Calculated properties

With GGA-PBEsol, we obtain for a 2D slab of GeBiInTe4 (remark: without LO-TO splitting) a top optical phonon of 162 cm⁻¹.
With MACE-MPA-0 (machine-learned potential), we obtain for InGaSiO4 in No. 12 (remark: without LO-TO splitting) a top optical phonon of 849 cm⁻¹.
With rVV10, we obtain for WMoS2Te2 in No. 187 (-0.8% equibiaxial strain in (0001)) (remark: without LO-TO splitting) a top optical phonon of 412 cm⁻¹.
Calculations on Ag2PbGeO4 in No. 164 with LDA (remark: without LO-TO splitting) yield a top optical phonon of 544 cm⁻¹.
With GGA-PBE, we obtain for PbMg2Se3 in P-3m1 (remark: without LO-TO splitting) a top optical phonon of 286 cm⁻¹.
With SevenNet-l3i5 (machine-learned potential), we obtain for Co3PtSi4 in No. 146 (remark: without LO-TO splitting) a top optical phonon of 388 cm⁻¹.
With PBE+D3, we obtain for GaBNP in No. 187 (keeping the AlBNP lattice) (remark: without LO-TO splitting) a top optical phonon of 1024 cm⁻¹.
Calculations on rock-salt VC in No. 225 (P = 3 GPa) with GGA-PBE (remark: without LO-TO splitting) yield a top optical phonon of 552 cm⁻¹.
With PW91, we obtain for delafossite CuInO2 (remark: without LO-TO splitting) a top optical phonon of 629 cm⁻¹. Measurements on it find a highest zone-centre phonon of 678 cm⁻¹ (3-layer polytype, powder, Raman).
With PET-OMAD-S (machine-learned potential), we obtain for a 2D slab of GeS (remark: without LO-TO splitting) a top optical phonon of 350 cm⁻¹.
Calculations on L12 AuCu3 in Pm-3m with GGA-PBEsol (remark: without LO-TO splitting) yield a top optical phonon of 225 cm⁻¹.
Calculations on WMoO4 in P-3m1 with PET-MAD-S 1.6+D3(BJ) (machine-learned potential) (remark: without LO-TO splitting) yield a top optical phonon of 792 cm⁻¹.
With GGA-PBE, we obtain for TiN (applied [001]–[110] shear of +1.5%) (remark: without LO-TO splitting) a top optical phonon of 508 cm⁻¹.
With PET-OMat-S (machine-learned potential), we obtain for PtAgCu3 in Cm (remark: without LO-TO splitting) a top optical phonon of 220 cm⁻¹.
Calculations on a 2D slab of Hf2Zr3S10 (-1.2% equibiaxial in-plane strain) with GGA-PBE (remark: without LO-TO splitting) yield a top optical phonon of 337 cm⁻¹.
Calculations on CuGaO2 in No. 99 with LDA (remark: without LO-TO splitting) yield a top optical phonon of 551 cm⁻¹. As measured, CuGaO2 (rhombohedral delafossite, R-3m) has a highest zone-centre phonon of 729 cm⁻¹ (Raman spectroscopy).